triclinic ZnCdSi2SbP3 [P1, No. 1] by HSE06 → calculated band gap 1.60 eV
Sr2PdZn [R3m] by OFR2 → calculated band gap 0.00 eV
tetragonal AlPS4 (aluminium thiophosphate) [I-4, No. 82] by r2SCAN → calculated band gap 2.79 eV
orthorhombic Hf2SeS [Imma, No. 74] by HSE06 → calculated band gap 0.00 eV
orthorhombic TaPb2ScO6 [Amm2, No. 38] by TASK → calculated band gap 4.12 eV
cubic Mo2MgO4 [Fd-3m, No. 227], at 9 GPa by r²SCAN+SOC → calculated band gap 0.00 eV
tetragonal ZnPtSr2N [P4/mmm, No. 123] by LDA → calculated band gap 0.00 eV
tetragonal YC2 [I4/mmm], +2% uniaxial strain along [110], other dimensions held by N12 → calculated band gap 0.00 eV [measured: unstrained YC2 (I4/mmm): band gap 0 eV (a metal, no gap)]
tetragonal SnHf2Sb3 [P-4m2, No. 115] by HISS → calculated band gap 0.00 eV
tetragonal Cu2ScLuO2Te2 [P4mm, No. 99] by r2SCAN → calculated band gap 0.74 eV
cubic AlAsO4 (aluminum orthoarsenate) [F-43m, No. 216] by GW (G0W0@HSE06) → calculated band gap 8.57 eV
monoclinic Ga2PAs [Cm, No. 8] by HSE06 → calculated band gap 1.68 eV [measured: Ga2PAs (alloy, F-43m): band gap 2.0 eV (300 K)]